## tetragonal Ca2Au2Pb (P4/mbm, #127)
r2SCAN meta-GGA results
theoretical E_gap: 0.0 eV

## zinc telluride (ZnTe), (100) surface
r2SCAN+rVV10 results
specific surface energy: 0.6 J m-2
experiment: ZnTe (F-43m): surface energy = 0.56 J/m² ((110) face, fracture energy, fracture experiments)

## BiNbO4 (C2/c)
HSE06 hybrid DFT results
theoretical minimum direct band gap: 3.87 eV
theoretical band gap in the presence of spin-orbit coupling: 3.47 eV
mass density: 7.74 g/cm³
experiment: BiNbO4 (P-1): band gap = 3.36 eV (powder, diffuse reflectance); BiNbO4 (phase not stated): band gap = 2.6 eV, density = 7.297 g/cm³ (from XRD lattice parameters)

## rhombohedral HgIn (R-3m, #166)
r2SCAN+rVV10 results
net spin moment: 0.0 μB per atom

## tetragonal Al2SiO5 (I41/amd, #141), temperature: 600
Boltzmann equation in PET-MAD, on a structure that the potential relaxed and DFT didn't results
wave-like tunneling fraction of κ_L at 600 K from the Boltzmann transport equation with a machine learning potential: 16.98 %
four-phonon scattering rate normalized to the total rate for heat-carrying phonons at 600 K (BTE with MLP force constants): 11.4 %
MFP below which phonons contribute 50% of κ_lat at 600 K (ML potential, BTE): 10.1 nm
lattice contribution to the a-axis thermal conductivity at 600 K (MLFF + BTE): 10.32 W/(m K)
MLIP-BTE κ_l ∥ b at 600 K: 10.32 W/(m K)
κ_ph ∥ c (600 K, BTE, ML potential): 4.56 W/(m K)

## Sm7Mn9O28 (Pm)
r2SCAN+U results
formation energy: -2.7 eV per atom

## monoclinic Ag4Pd4Au2Po4Te7 (C2/m, #12)
r2SCAN+rVV10 results
ρ_0λ: 20.7 10⁻¹⁶ Ω m²
resistivity–mean free path product along the most favorable axis: 19.3 10⁻¹⁶ Ω m²
ρ × λ (worst-case axis): 22.8 10⁻¹⁶ Ω m²
current spin polarisation (positive for majority spin): 0.00 %

## hexagonal NaHfS2 (P63/mmc, #194)
r2SCAN meta-GGA results
plasma frequency along the a axis: 1.56 eV
plasma frequency ω_p along b: 1.56 eV
plasma frequency for light polarized along c: 0.99 eV

## tetragonal Li2Ti2NiPdIn2 (P-4m2, #115), temperature: 300
Boltzmann equation in PET-MAD, on a structure that the potential relaxed and DFT didn't results
direction-averaged lattice thermal conductivity at 300 K from the phonon BTE with a machine-learning interatomic potential: 3.87 W/(m K)
κ_ph at 300 K along the most thermally conductive direction, from the BTE using a machine learning potential (MLP): 3.97 W/(m K)
κ_L along the lowest-κ direction at 300 K (MLIP, BTE): 3.66 W/(m K)
κ_L,max/κ_L,min at 300 K (MLIP, BTE): 1.09
direction-averaged LTC in the isotopically pure limit at 300 K (MLP-based phonon BTE): 3.93 W/(m K)
MLIP-BTE average phonon linewidth normalized by frequency at 300 K: 1.19 %

## Zn3Sn2P4Te (I-4m2), (001) surface
r2SCAN+rVV10 results
remark: may be polar
specific surface energy: 1.6 J m-2

## monoclinic ordered Ga0.5Al0.5BO3 (P2/c, #13)
HSE06 hybrid DFT results
theoretical minimum direct band gap: 7.05 eV

## orthorhombic RbNa2PO4 (Pna21, #33)
HSE06 hybrid DFT results
theoretical E_gap: 6.2 eV

## coesite (SiO2) (C2/c)
r2SCAN meta-GGA results
optical dielectric constant: 2.54
lowest zone-centre optical mode frequency: 80 cm-1
maximum zone-center phonon frequency with LO-TO splitting: 1264 cm-1
experiment: SiO2 (α-quartz, P3121): electronic permittivity = 2.4

## orthorhombic CuPtO2 (Pmna, #53), temperature: 300
Boltzmann equation in PET-MAD, on a structure that the potential relaxed and DFT didn't results
wave-like tunneling fraction of κ_L at 300 K from the Boltzmann transport equation with a machine learning potential: 0.58 %
four-phonon scattering rate normalized to the total rate for heat-carrying phonons at 300 K (BTE with MLP force constants): 14.6 %
MFP below which phonons contribute 50% of κ_lat at 300 K (ML potential, BTE): 105.8 nm
lattice contribution to the a-axis thermal conductivity at 300 K (MLFF + BTE): 31.75 W/(m K)
MLIP-BTE κ_l ∥ b at 300 K: 19.35 W/(m K)
κ_ph ∥ c (300 K, BTE, ML potential): 27.15 W/(m K)

## trigonal Ba3ThTl2Pb6 (P-3m1, #164)
HSE06, intrinsic part, bands filled at 300 K results
HSE06 SHC: 412 ħ/e S/cm
SHC for spin along the spin-current direction (HSE06): 262 ħ/e S/cm

## trigonal GaAl2As3 (P3m1, #156), temperature: 300
HSE06 hybrid DFT results
κ_L along the highest-κ_L direction (BTE, HSE06, 300 K): 50.21 W/(m K)
HSE06-BTE average κ_lat at 300 K with no isotope scattering: 46.64 W/(m K)
fraction of the scattering of heat-carrying phonons arising from four-phonon (4ph) processes in an HSE06 Boltzmann transport calculation at 300 K: 10.2 %
Λ at κ_cum/κ_L = 0.5 (HSE06 phonon BTE, 300 K): 227.6 nm
a-axis lattice thermal conductivity at 300 K (BTE, HSE06): 50.21 W/(m K)
κ_L along b at 300 K (BTE, HSE06): 50.21 W/(m K)

## monoclinic SrFe2O4 (P21, #4), temperature: 300
HSE06 hybrid DFT results
fraction of the scattering of heat-carrying phonons arising from four-phonon (4ph) processes in an HSE06 Boltzmann transport calculation at 300 K: 11.6 %
Λ at κ_cum/κ_L = 0.5 (HSE06 phonon BTE, 300 K): 27.6 nm

## triclinic Sn2GeRuS4 (P1, #1)
HSE06 hybrid DFT results
theoretical E_gap: 2.0 eV

## monoclinic Ta4As3 (C2/m, #12), (301) surface
r2SCAN+rVV10 results
specific surface energy: 1.1 J m-2

## Zr3S4 (R3m), no spin
r2SCAN meta-GGA results
formation energy: -1.7 eV per atom

## rhombohedral BaTaNbO6 (R3, #146)
r2SCANh results
theoretical minimum direct band gap: 5.52 eV
theoretical band gap in the presence of spin-orbit coupling: 5.47 eV
mass density: 5.58 g/cm³
E_hull (compound itself excluded from the hull): 55 meV/atom

## Ca6CuSn2N (Fm-3m), (311) surface
r2SCAN meta-GGA results
specific surface energy: 0.7 J m-2

## tetragonal magnesium monosulfide (MgS) (P42/mnm, #136), temperature: 300, mass of: Mg, mass: 54.9
Boltzmann equation in PET-MAD, on a structure that the potential relaxed and DFT didn't, with Mg's mass set to 54.9 results
off-diagonal share of the phonon thermal conductivity at 300 K (BTE, machine-learned force field, mass of one atomic species changed): 0.77 %
Γ_4ph/Γ_total of heat-carrying modes (300 K, MLIP-based BTE, modified mass for one element): 9.9 %
mean free path above which phonons carry half of the heat at 300 K (Boltzmann transport equation, machine-learned potential, altered mass for one element): 71.3 nm
a-axis lattice thermal conductivity at 300 K (BTE, machine-learned potential, atomic mass of one element modified): 13.68 W/(m K)
κ_L along b at 300 K (BTE, MLIP, one element's mass modified): 13.68 W/(m K)
lattice thermal conductivity along the c axis at 300 K (BTE, machine-learning potential) with the atomic mass of one element changed: 18.25 W/(m K)

## SrCuZn2 (R-3m)
GGA-PBEsol results
net spin moment: 0.0 μB per atom

## monoclinic Ag5Mn4Ga5CrTe15 (Cm, #8)
HSE06 hybrid DFT results
formation energy: -0.5 eV per atom

## monoclinic Ru2GaP (P21, #4)
r2SCAN meta-GGA results
volume: 14 Å³ per atom

## LiCo3Ni4Si14 (R3)
phonons alone in PBEsol, at 300 K results
300 K mean free path of conduction electrons: 30.6 nm

## orthorhombic ordered CsRb0.5K0.5HfMoN4 (Pca21, #29)
HSE06 hybrid DFT results
volume: 20 Å³ per atom

## RaAu (Pm-3m), (321) surface
r2SCAN meta-GGA results
specific surface energy: 0.4 J m-2

## ScAlN2 (Pna21), temperature: 300
PET-MAD, anharmonic (SCPH), on a structure that the potential relaxed and DFT didn't results
lowest static mode wavenumber in the superlattice at 300 K from SCPH using a machine-learned force field: 94 cm-1
SCPH static frequency of the lowest cell-doubling phonon at 300 K with an MLIP: 105 cm-1
static frequency of the lowest-lying zone-centre optic mode, provided it is polar, at 300 K by SCPH with a machine-learning interatomic potential: 161 cm-1
degree of anharmonicity at 300 K with zero-point vibrations included (SCPH, ML potential): 0.19
vibrational free energy at 300 K from SCPH with a machine-learned potential: 66.8 meV/atom
onset temperature of phonon stability (SCPH, ML potential): 0.0 K

## CaV2O6 (C2/m), temperature: 300
r2SCAN+U results
phonon thermal conductivity κ_ph in the direction where it is highest, from the Boltzmann equation with r2SCAN+U at 300 K: 6.74 W/(m K)
directionally averaged isotopically pure lattice thermal conductivity κ_lat at 300 K from the Boltzmann transport equation with r²SCAN+U: 3.97 W/(m K)
relative weight of four-phonon processes in the scattering of heat-conducting phonons at 300 K (r2SCAN+U Boltzmann transport): 22.7 %
MFP above which phonons contribute half of κ_L at 300 K from the Boltzmann transport equation with r²SCAN+U: 6.5 nm
κ_ph,a (300 K, r2SCAN+U BTE): 2.03 W/(m K)
r2SCAN+U phonon thermal conductivity in the b direction at 300 K from the Boltzmann transport equation: 6.74 W/(m K)

## Cu2Sb-type MnFeAs
r2SCAN meta-GGA results
mass density: 7.03 g/cm³
E_hull (compound itself excluded from the hull): 4 meV/atom
cohesive energy (E_coh): 3.88 eV per atom
N(E_F): 0.34 per eV per atom